Calculated properties

According to DFT-PBEsol, Ta4Pt5 (I4/mmm) (on the lattice of Ta4Co5) has an electronic density of states near the Fermi level (within about 0.2 eV) of 0.766 states/eV per atom. According to DFT-r2SCAN, InSc3O6 (Cm) has a harmonic mean of the directional hole effective masses of 2.704 m0. At the PET-OMat-S (machine-learned potential) level, silicon carbide (P-4m2) (-1% (001) biaxial strain) shows a volume per atom of 11 Å³/atom. Experiment gives unstrained SiC (R3m) a volume of 10.35 Å³/atom (diffraction). At the PET-MAD-S 1.6 (machine-learned potential) level, B1 tin carbide shows a volume per atom of 13 Å³/atom. At the DFT-r2SCAN level, Nb3PtO8 (Cm) shows a theoretical bandgap energy of 0.0 eV. According to DFT-PBEsol, Fe5Co2Pt2Ni (P4mm) (+2.4% biaxial strain parallel to (100), zero out-of-plane strain) has an avg. NN distance rNN of 2.535 Å, a shortest Ni–neighbor distance in the first coordination shell of 2.507 Å and a d_max from Ni to its first coordination shell of 2.747 Å. At the WC level, CsCN (Pmmn) (remark: doubtful) shows a harmonic mean of the directional hole effective masses of 2.031 m0. At the HSE06+BSE level, MgSnF6 (Fm-3m) shows a binding energy of the lowest zero-momentum exciton of 2.610 eV, a spectral position of the lowest-energy bright exciton of 5.606 eV and an index of refraction at 589 nm (excitons included) of 1.427. At the TPSS level, NbMo3CN3 (P3m1) shows an electronic density of states near the Fermi level (within about 0.2 eV) of 0.334 states/eV per atom. According to PET-OMat-S (machine-learned potential), AgNaIn2Se4 (I-42m) has a volume per atom of 30 Å³/atom. At the DFT-HSE06 level, Pt2In (P6_3/mmc) (+2% biaxial strain parallel to (0001), zero out-of-plane strain) shows an electronic density of states near the Fermi level (within about 0.2 eV) of 0.241 states/eV per atom, an E_strain of 19.15 meV/atom and a ⟨σ∥⟩ (tension positive) of 8.577 GPa. According to DFT-r2SCAN, CdHg3Zn3S7 (R3m) has a ΔHf of -0.6 eV atom⁻¹. According to DFT-PBEsol, SnSi8C (R3m) has a ΔHf of 0.3 eV atom⁻¹. At the mBEEF level, In6N4PAs (P3m1) (+1% (0001) biaxial strain) (remark: doubtful) shows an E_strain of 1.531 meV/atom. According to BLYP, La5CSe4 (I4) has a ΔHf of -1.7 eV atom⁻¹. According to PET-OMat-S (machine-learned potential), Pt2CoSi (Fmmm) has a VRH shear modulus G of 69.39 GPa, a Hill-averaged Young's modulus of 187.2 GPa, a Voigt-Reuss-Hill Poisson ratio ν_VRH of 0.349, a longitudinal sound speed in the polycrystalline material of 4.532 km/s, a polycrystalline shear wave velocity of 2.182 km/s and a Debye temperature derived from elastic moduli of 306.0 K. At the PBEsol+DMFT level, Sc3Ni2Ag (P4/mmm) shows a largest paramagnetic-state d-shell local moment at long times of 0.060 μ_B, a largest instantaneous d-shell magnetic moment of 1.016 μ_B and a quasiparticle mass enhancement 1/Z of 1.102. At the revTPSS level, sulvanite copper niobium sulfide shows a volume per atom of 21 Å³/atom. As measured, it has a volume of 20.80 Å³/atom (294 K, diffraction). At the PET-OMAD-S (machine-learned potential) level, NbMo (R-3m) shows a bulk elastic modulus of 199 GPa. According to DFT-r2SCAN, HfMn2Ni9 (P4/mmm) (+0.75% uniaxial strain along [100]) has an electronic density of states near the Fermi level (within about 0.4 eV) of 0.594 states/eV per atom, a DOS spin polarization near EF of -26.51 %, a largest local magnetic moment (spin contribution) of 3.704 μ_B, an E_strain of 0.325 meV/atom and a σ_uniaxial (tensile > 0) of 1.149 GPa. At the DFT-PBEsol level, Ag5Co2S4Br (I4mm) (using the Na5Co2S4Br cell parameters) shows a theoretical bandgap energy of 0.0 eV. According to DFT-r2SCAN, YTaO4 (Cmc21) has a volume per atom of 13 Å³/atom. In the lab, YTaO4 (P2/c) shows a volume of 12.25 Å³/atom (diffraction). At the DFT (LDA) level, Mg2Ge3ZnS6 (P2/m) (at p = 9 GPa) shows a theoretical bandgap energy of 0.0 eV. According to DFT-r2SCAN, Co2Al (P6_3/mmc) has a density of 6.852 g/cm³, an avg. NN distance rNN of 2.382 Å, a lattice parameter a of 4.078 Å, a unit-cell parameter c of 4.875 Å and a d_avg (Co site to first-shell neighbours) of 2.581 Å.